DFT results

| formula | space group | case | functional | remark | result | experiment |
|---|---|---|---|---|---|---|
| CrCo$_{5}$ | No. 8 | - | r2SCAN | doubtful | net magnetization 0.92 μ_B/atom | - |
| D019 Ti$_{3}$Sn(0001) surface | No. 194 | 7.0 Å thick | PET-MAD-S 1.6 (machine-learned potential) | - | surface formation energy 1.74 J/m^2 | - |
| Rb$_{2}$PdBr$_{2}$ClI | No. 38 | - | PET-MAD-S 1.6+D3(BJ) (machine-learned potential) | - | atomic volume 36.4 Å³/atom | - |
| KMgSbCl$_{6}$ | No. 149 | - | OFR2 | - | enthalpy of formation -1.56 eV per atom | - |
| zinc-blende boron phosphide | No. 216 | Te-on-B substitution (Te$_\text{B}$), 1 of 27 replaced | LDA | doubtful: it includes the strain energy of another functional's geometry | energy of substitution 7.61 eV | - |
| H$_{2}$CuFe$_{2}$As$_{2}$O$_{10}$ | No. 2 | neutral Cu self-interstitial (Cu$_\text{i}$), supercell size: 34 atoms, reference: pure elements | r2SCAN | not the ground state; doubtful | formation energy 0.72 eV | - |
| BaPtZn3 | I4mm | - | HSE06 | - | D(E) averaged from about 0.4 eV below to about 0.4 eV above E$_{F}$ 0.435 states/eV per atom | - |
| Ca3SiO | Imma | - | rSCAN | - | theoretical largest energy gap near the Fermi level 0.271 eV; theoretical E$_{LUMO}$ − E$_{HOMO}$ 0.271 eV | band gap = 0.87 eV (powder, diffuse reflectance) |
| Ti$_{3}$Zn$_{2}$N(001) surface | No. 213 | 6.8 Å thick | PBEsol | - | D(E) averaged from about 0.2 eV below to about 0.2 eV above E$_{F}$ 1.016 states/eV per atom | - |
| Ca2CdBi2 | Cmc21 | (100) surface, 9.5 Å film | HISS | - | E$_{vac}$ − E$_{CBM}$ 3.51 eV | - |
| ZrTiTa$_{2}$Sn$_{2}$Te$_{12}$ | No. 1 | - | r2SCAN+rVV10 | doubtful: it includes the strain energy of another functional's geometry | ΔH$_{mix}$ relative to ZrTaSnTe$_{6}$ (Cm) and TiTaSnTe$_{6}$ (Cm) 2.060 meV per atom | - |
| LaCrSe3 | Pnma | (010) surface, 7.9 Å film | PBEsol | - | surface formation energy 0.84 J/m^2 | - |